formula & space group & case & functional & result & experimental value \\
\hline
KIF6 & R-3m & - & HSE06 & onset of strong absorption (10 per μm) 5.045 eV; reflectance at 589 nm 5.677 %; refractive index at 589 nm 1.626; extinction coefficient at 589 nm 0.000; refractive index at 193 nm 0.353; extinction coefficient at 193 nm 0.196 & - \\
ScHSSe & Cmc21, No. 36 & biaxially strained by +1% in the (010) plane & rev-vdW-DF2 & onset of strong absorption (10 per μm) 2.038 eV; reflectance at 589 nm 30.20 %; refractive index at 589 nm 3.332; extinction coefficient at 589 nm 0.574; refractive index at 193 nm 1.845; extinction coefficient at 193 nm 1.206 & - \\
LaScAl2O6 & P-3m1 & - & PBEsol & onset of strong absorption (10 per μm) 4.199 eV; reflectance at 589 nm 13.33 %; refractive index at 589 nm 2.150; extinction coefficient at 589 nm 0.000; refractive index at 193 nm 2.519; extinction coefficient at 193 nm 1.009 & - \\
AuCl3 & P21/c & +1.5% shear strain between [001] and [010] & evGW@r2SCAN & onset of strong absorption (10 per μm) 4.266 eV; reflectance at 589 nm 12.08 %; refractive index at 589 nm 2.065; extinction coefficient at 589 nm 0.000; refractive index at 193 nm 2.863; extinction coefficient at 193 nm 0.890 & - \\
TiSn3S6Se2 & R-3m, No. 166 & - & HSEsol & onset of strong absorption (10 per μm) 1.657 eV; reflectance at 589 nm 30.34 %; refractive index at 589 nm 3.231; extinction coefficient at 589 nm 0.808; refractive index at 193 nm 2.243; extinction coefficient at 193 nm 2.125 & - \\
Ge2Bi2S5 & P-3m1, No. 164 & - & HSE06 & onset of strong absorption (10 per μm) 1.750 eV; reflectance at 589 nm 50.48 %; refractive index at 589 nm 5.655; extinction coefficient at 589 nm 1.180; refractive index at 193 nm 0.794; extinction coefficient at 193 nm 1.970 & - \\
K2MgIBr3 & Immm, No. 71 & at 1.5 gigapascals & r2SCAN & onset of strong absorption (10 per μm) 5.555 eV; reflectance at 589 nm 8.197 %; refractive index at 589 nm 1.802; extinction coefficient at 589 nm 0.000; refractive index at 193 nm 2.389; extinction coefficient at 193 nm 0.503 & - \\
PbSnMgTe3 & C2, No. 5 & - & mBJ & onset of strong absorption (10 per μm) 1.401 eV; reflectance at 589 nm 54.99 %; refractive index at 589 nm 5.442; extinction coefficient at 589 nm 2.620; refractive index at 193 nm 1.349; extinction coefficient at 193 nm 2.082 & - \\
Mg5HgS4Se2 & P3m1, No. 156 & ε_biax = -4.5% in the (11-20) plane, all other strains zero & B1WC & onset of strong absorption (10 per μm) 4.346 eV; reflectance at 589 nm 14.96 %; refractive index at 589 nm 2.261; extinction coefficient at 589 nm 0.000; refractive index at 193 nm 2.933; extinction coefficient at 193 nm 0.740 & - \\
Na2TeF6 & P-31m, No. 162 & P-31m-type order, 67% pairs of dissimilar atoms & r2SCAN & onset of strong absorption (10 per μm) 4.798 eV; reflectance at 589 nm 5.998 %; refractive index at 589 nm 1.649; extinction coefficient at 589 nm 0.000; refractive index at 193 nm 1.120; extinction coefficient at 193 nm 0.000 & - \\
Rb3ReO4 & Imm2, No. 44 & - & PBEsol & onset of strong absorption (10 per μm) 2.843 eV; reflectance at 589 nm 12.35 %; refractive index at 589 nm 2.049; extinction coefficient at 589 nm 0.233 & - \\
SiC2N4 & Pn-3m & +3.6% biaxial strain in the (111) plane & HSE06 & onset of strong absorption (10 per μm) 5.725 eV; reflectance at 589 nm 5.550 %; refractive index at 589 nm 1.616; extinction coefficient at 589 nm 0.000; refractive index at 193 nm 2.265; extinction coefficient at 193 nm 1.145 & - \\
tetragonal BiOBr & P4/nmm & -4.5% biaxial strain in the (001) plane, other dimensions held & GW (G₀W₀@PBE) & onset of strong absorption (10 per μm) 4.922 eV; reflectance at 589 nm 18.38 %; refractive index at 589 nm 2.501; extinction coefficient at 589 nm 0.000; refractive index at 193 nm 3.283; extinction coefficient at 193 nm 2.031 & BiOBr (layered BiOBr, P4/nmm): refractive index = 2.2 (nanostructure, at 1550 nm, in the basal plane, spectral ellipsometry) \\
Ga3AlSe3S & P3m1, No. 156 & at 4.5 gigapascals & r2SCAN+D3(BJ) & onset of strong absorption (10 per μm) 3.180 eV; reflectance at 589 nm 25.39 %; refractive index at 589 nm 3.031; extinction coefficient at 589 nm 0.038; refractive index at 193 nm 2.108; extinction coefficient at 193 nm 2.439 & - \\
In2PbF4 & I4/mmm, No. 139 & - & HSE06 & onset of strong absorption (10 per μm) 2.914 eV; reflectance at 589 nm 18.96 %; refractive index at 589 nm 2.542; extinction coefficient at 589 nm 0.000; refractive index at 193 nm 1.389; extinction coefficient at 193 nm 0.678 & - \\
GeTiO3 & P4mm, No. 99 & in the unit cell of GeZrO3 & r2SCAN & onset of strong absorption (10 per μm) 3.090 eV; reflectance at 589 nm 19.17 %; refractive index at 589 nm 2.558; extinction coefficient at 589 nm 0.000; refractive index at 193 nm 2.627; extinction coefficient at 193 nm 1.648 & - \\
calcium metastannate & R-3, No. 148 & strained +2.25% in shear between [1-100] and [11-20] & r2SCAN & onset of strong absorption (10 per μm) 4.710 eV; reflectance at 589 nm 9.984 %; refractive index at 589 nm 1.924; extinction coefficient at 589 nm 0.000; refractive index at 193 nm 2.083; extinction coefficient at 193 nm 0.435 & - \\
double perovskite LiLa2RuO6 & - & - & HSE06 & onset of strong absorption (10 per μm) 3.544 eV; reflectance at 589 nm 16.78 %; refractive index at 589 nm 2.388; extinction coefficient at 589 nm 0.000; refractive index at 193 nm 2.868; extinction coefficient at 193 nm 0.559 & - \\
Li2Ge2S3 & C2/m, No. 12 & in the unit cell of Li2Ge2Se3 & r2SCAN & onset of strong absorption (10 per μm) 1.976 eV; reflectance at 589 nm 32.85 %; refractive index at 589 nm 3.586; extinction coefficient at 589 nm 0.573; refractive index at 193 nm 1.668; extinction coefficient at 193 nm 1.570 & - \\
BaZn2As2 & P-3m1, No. 164 & - & optB88-vdW & onset of strong absorption (10 per μm) 1.382 eV; reflectance at 589 nm 42.22 %; refractive index at 589 nm 3.849; extinction coefficient at 589 nm 1.770; refractive index at 193 nm 0.984; extinction coefficient at 193 nm 2.119 & - \\
Ca2TiGeO6 & I4/m & - & PBEsol & onset of strong absorption (10 per μm) 3.558 eV; reflectance at 589 nm 16.85 %; refractive index at 589 nm 2.393; extinction coefficient at 589 nm 0.000; refractive index at 193 nm 2.235; extinction coefficient at 193 nm 0.717 & - \\
tellurium disulfide & P41212, No. 92 & - & HSE06 & onset of strong absorption (10 per μm) 2.028 eV; reflectance at 589 nm 38.08 %; refractive index at 589 nm 4.097; extinction coefficient at 589 nm 0.698; refractive index at 193 nm 1.538; extinction coefficient at 193 nm 1.703 & - \\
Mg2LaTaO6 & R-3 & at 2.5 GPa & HSE06 & onset of strong absorption (10 per μm) 6.066 eV; reflectance at 589 nm 10.51 %; refractive index at 589 nm 1.960; extinction coefficient at 589 nm 0.000; refractive index at 193 nm 2.976; extinction coefficient at 193 nm 0.945 & - \\
LiCu3ZrTe4 & P-43m & +2.4% shear strain between [001] and [110] & HSE06 & onset of strong absorption (10 per μm) 2.870 eV; reflectance at 589 nm 24.86 %; refractive index at 589 nm 2.989; extinction coefficient at 589 nm 0.000; refractive index at 193 nm 2.093; extinction coefficient at 193 nm 1.658 & - \\